DFT results

- In2TeSe (R3m): r2SCAN meta-GGA electronic permittivity by r2SCAN 7.50
- orthorhombic SrZrO3 (Cmcm, No. 63): r2SCAN meta-GGA electronic permittivity by r2SCAN 4.24
- tetragonal Nd2CdO2Se2 (P42/nmc, No. 137): r2SCAN meta-GGA electronic permittivity by r2SCAN 6.01
- orthorhombic Ca3AlSb3 (Pnma, No. 62): r2SCAN meta-GGA electronic permittivity by r2SCAN 10.19
- calcium ferrite-type CaAl2O4: r2SCAN meta-GGA electronic permittivity by r2SCAN 3.34
- Zn2Sn2Sb3P (C2): r2SCAN meta-GGA electronic permittivity by r2SCAN 16.33
- orthorhombic Ta2O5 (Pmmn, No. 59): r2SCAN meta-GGA electronic permittivity by r2SCAN 4.68 [experiment: Ta2O5 (phase not stated): electronic permittivity = 4.8]
- MgSiO3 post-perovskite (Cmcm, No. 63): r2SCAN meta-GGA electronic permittivity by r2SCAN 3.18 [experiment: MgSiO3 (Pbca): electronic permittivity = 2.69 (along b, 60 K, polarised infrared reflectance)]
- Sr3Al2As4 (C2/c): r2SCAN meta-GGA electronic permittivity by r2SCAN 8.02
- tetragonal MgHgZn2S4 (I-4, No. 82): r2SCAN meta-GGA electronic permittivity by r2SCAN 5.54
- orthorhombic CaAgVO4 (Pnma, No. 62): r2SCAN meta-GGA electronic permittivity by r2SCAN 4.11
- monoclinic ZrNF (P21/c, No. 14): r2SCAN meta-GGA electronic permittivity by r2SCAN 5.59
- monoclinic Ba2TiOF6 (Cc, No. 9): r2SCAN meta-GGA electronic permittivity by r2SCAN 2.74
- orthorhombic Cu2CdSiS4 (Pmn21, No. 31): r2SCAN meta-GGA electronic permittivity by r2SCAN 6.72
- monoclinic SnTeS (P21/c, No. 14): r2SCAN meta-GGA electronic permittivity by r2SCAN 7.59
- tetragonal DyAsO4 (I41/amd, No. 141): r2SCAN meta-GGA electronic permittivity by r2SCAN 3.34
- monoclinic Ag3Bi7S12 (C2/m, No. 12): r2SCAN meta-GGA electronic permittivity by r2SCAN 13.77
- trigonal Mg3Nb6O11 (P-3m1, No. 164): r2SCAN meta-GGA electronic permittivity by r2SCAN 6.83
- Ca4Al2Si2O11 (C2): r2SCAN meta-GGA electronic permittivity by r2SCAN 3.21
- monoclinic ZrO2 (P21/c): r2SCAN meta-GGA electronic permittivity by r2SCAN 4.85 [experiment: ZrO2 (phase not stated): electronic permittivity = 4.8 (from refractive index squared)]
- orthorhombic Ag2BiO3 (Pnn2, No. 34): r2SCAN meta-GGA electronic permittivity by r2SCAN 8.47
- defect chalcopyrite HgGa2Te4 (I-4, No. 82): r2SCAN meta-GGA electronic permittivity by r2SCAN 9.88
- Al2CS (P-3m1): r2SCAN meta-GGA electronic permittivity by r2SCAN 5.14
- BaIn2F8 (C2/m): r2SCAN meta-GGA electronic permittivity by r2SCAN 2.60
- tetragonal RbLiZnS2 (I-4m2, No. 119): r2SCAN meta-GGA electronic permittivity by r2SCAN 4.13
- hexagonal Mg2Ti3O8 (P63mc, No. 186): r2SCAN meta-GGA electronic permittivity by r2SCAN 4.58
- tetragonal ErZnAsO (P4/nmm, No. 129): r2SCAN meta-GGA electronic permittivity by r2SCAN 8.91
- rhombohedral Sn3WO6 (R3, No. 146): r2SCAN meta-GGA electronic permittivity by r2SCAN 6.23
- orthorhombic Pb2PtO6 (Pnnm, No. 58): r2SCAN meta-GGA electronic permittivity by r2SCAN 8.67
- monoclinic AsN9 (P21/c, No. 14): r2SCAN meta-GGA electronic permittivity by r2SCAN 3.01
- monoclinic La2CrO6 (C2/c, No. 15): r2SCAN meta-GGA electronic permittivity by r2SCAN 4.56
- monoclinic Sc2SiO5 (C2/c, No. 15): r2SCAN meta-GGA electronic permittivity by r2SCAN 3.49